Simulation summary

According to r2SCAN+rVV10, (NH4)2SrFe(CN)6·2H2O (No. 15) has a maximum phonon wavenumber of 3746 1/cm, a mean phonon frequency of 1008 1/cm, a Θ_D from the first moment of the phonon DOS of 1933 K, a widest phononic band gap of 1039 1/cm, an E_ZPE of 187.4 meV per atom and a specific heat at constant volume at 298 K of 1.10 J/(g K).
According to r2SCAN meta-GGA, Cl4CuGa (No. 112) has a maximum phonon wavenumber of 384 1/cm, a mean phonon frequency of 168 1/cm, a Θ_D from the first moment of the phonon DOS of 322 K, a widest phononic band gap of 97 1/cm, an E_ZPE of 31.2 meV per atom and a specific heat at constant volume at 298 K of 0.505 J/(g K).
According to r2SCAN meta-GGA, Ca3Ir4Ge4 (I-43m) has a maximum phonon wavenumber of 314 1/cm, a mean phonon frequency of 155 1/cm, a Θ_D from the first moment of the phonon DOS of 298 K, a widest phononic band gap of 66 1/cm, an E_ZPE of 28.9 meV per atom and a specific heat at constant volume at 298 K of 0.220 J/(g K). In the lab, it shows a Debye temperature of 235 K (polycrystal, calorimetric, relaxation calorimetry).
At the r2SCAN meta-GGA level, BiIn2O6Sc (No. 146) shows a maximum phonon wavenumber of 604 1/cm, a highest LO phonon frequency at Γ of 604 1/cm, a mean phonon frequency of 301 1/cm, a Θ_D from the first moment of the phonon DOS of 578 K, a widest phononic band gap of 17 1/cm and an E_ZPE of 56.0 meV per atom.